r²SCAN predicts that antifluorite dilithium telluride (-0.5% biaxial strain in the (001) plane) has a volume per atom of 22.9 Å³/atom. Measurements on unstrained Li2Te (Fm-3m) find a volume of 22.93 Å³/atom (diffraction).
PBEsol gives iron diantimonide (FeSb2) (space group I4/mcm) a volume per atom of 19.1 Å³/atom. In experiments on FeSb2 (Pnnm), the volume is 20.32 Å³/atom (diffraction).
PBEsol gives TiNiCuSi2 (space group I-4m2) a frequency of the lowest Γ-point optical mode (negative values denote imaginary frequencies) of 165.4 1/cm, a phonon contribution to the basal-plane electrical resistivity at 300 K of 16.11 μΩ·cm, a ρph(300 K) along c of 17.52 μΩ·cm, a total EPC strength λ of 0.241 and an electronic mean free path at T = 300 K of 8.632 nm.
PBEsol gives TlGa2Al3As6 (space group P3m1) (remark: without LO-TO splitting) a highest-frequency Γ mode without LO–TO splitting of 363 1/cm.
r²SCAN+D3(BJ) predicts that Bi4As2Se3 (space group P-3m1) has a frequency of the lowest Γ-point optical mode (negative values denote imaginary frequencies) of 17.27 1/cm.
vdW-DF3-opt1 gives ReAlSi (space group P4/nmm) a theoretical band gap Eg of 0.39 eV.
HSE06 gives AgZnVO4 (space group I-4) (+0.8% biaxial strain in the (100) plane) a volume per atom of 15.8 Å³/atom.
HSE06 gives GaAlBP3 (space group P3m1) (at 8 GPa) a theoretical band gap Eg of 1.42 eV.
PBEsol gives BaNi3 (space group R-3m) (-1% uniaxial strain along [0001]) (remark: without LO-TO splitting) a highest-frequency Γ mode without LO–TO splitting of 272 1/cm.
MACE-MPA-0 (machine-learned potential) gives Ni2SnSb (space group R-3m) an E_form of 0.04 eV atom⁻¹.
r²SCAN+SOC gives LaMo2Si2C (space group P4/mmm) a density of states within about 0.2 eV of the Fermi energy of 0.442 states/eV per atom.
HSE06 gives Zr3RhZn3Ge2 (space group P-62m) a theoretical band gap Eg of 0.00 eV.
vdW-DF3-opt2 predicts that MgLaNi2Ga2 (space group C2/m) has a volume per atom of 17.7 Å³/atom.
LDA gives NiIn (space group P6_3/mmc) a density of states within about 0.4 eV of the Fermi energy of 0.584 states/eV per atom.
AM05 gives aluminum orthoniobate (AlNbO4) (space group P2_1/c) an orientationally averaged effective hole mass (harmonic average) of 4.396 mₑ.
EAM (force field) predicts that alpha-cobalt metal (space group P6_3/mmc) (+2% uniaxial strain along [1-100], other dimensions held) has an E(ε) − E(0) of 4.077 meV per atom and a longitudinal stress in uniaxial tension (+) or compression (−) of 5.695 GPa.
PBEsol gives Sc2HfN (space group Immm) (+1.2% biaxial strain in the (001) plane) a density of states within about 0.2 eV of the Fermi energy of 0.837 states/eV per atom, a mean magnitude of the group velocity on the Fermi surface of 2.755 10⁵ m/s, an E(ε) − E(0) of 4.444 meV per atom and an average in-plane normal stress (+ tensile, − compressive) of 3.242 GPa.
r²SCAN+rVV10 predicts that ZrTi2S2Se4 (space group C2) has an E_form of -1.48 eV atom⁻¹.
vdW-DF-cx gives ordered PbS0.8Se0.2 (space group R-3m) a theoretical band gap Eg of 0.27 eV.
r²SCAN gives fcc gold (-3% uniaxial strain along [001]) an average nearest-neighbour interatomic distance of 2.895 Å, a d_min(Au–first shell) of 2.895 Å and a d_max from Au to its first coordination shell of 2.960 Å.
optPBE-vdW gives CaSnTeO6 (space group P312) a C13 of 51.57 GPa, a C33 of 104.8 GPa, a C44 of 43.40 GPa, a Poisson's ratio (Voigt–Reuss–Hill average) of 0.280, a polycrystalline P-wave velocity of 5.695 km s⁻¹ and a polycrystalline transverse sound velocity of 3.147 km s⁻¹.
r²SCAN gives sodium tetrachlorozincate (Na2ZnCl4) (space group Cmmm) (remark: without LO-TO splitting) a highest-frequency Γ mode without LO–TO splitting of 237 1/cm.
HISS predicts that Ca6HfO8 (space group Fm-3m) has a theoretical minimum direct band gap of 6.736 eV.
SCAN+rVV10 predicts that HfZrRu2Sb2 (space group P-4m2) has an E_form of -0.70 eV atom⁻¹.